DFT results

Cs₂H₆NiPd [P3̄m1, #164] / HSE06 / compression modulus 23 GPa
Cs₂O₅Sn₂ [C2/m, #12] / mBJ / electron band mass 0.47 m_0
P₄Si₃ [P4̄3m, #215], at the lattice parameters of Si₃As₄ / PBEsol / Hill shear modulus 41.63 GPa / polycrystalline Young's modulus (Hill) 93.09 GPa / stiffness matrix element C11 83.97 GPa / stiffness matrix element C12 18.94 GPa / stiffness matrix element C44 49.11 GPa
B₂MgNi₂ [I4/mmm, #139] / PBEsol / density of states within about 0.2 eV of the Fermi energy 0.540 states/eV per atom / Hill shear modulus 90.94 GPa / polycrystalline Young's modulus (Hill) 236.2 GPa / stiffness matrix element C11 272.5 GPa / stiffness matrix element C12 164.4 GPa / stiffness matrix element C13 140.4 GPa
Li2SrGeSe4 [I-42m], at 1 GPa / AM05 / theoretical band gap 1.4 eV
AlAu₆GaSr₄ [Fmm2, #42] / HISS / theoretical band gap 0.0 eV
Ag₂Au₃CuIn₄Sn₂ [Pmm2, #25] / r2SCAN / volume per atom 22 Å³/atom
fcc Ir, ε_biax = +3% in the (110) plane, all other strains zero / MN12-SX / theoretical band gap 0.0 eV; vs experiment: unstrained Ir (Fm-3m): band gap = 0 eV (a metal, no gap)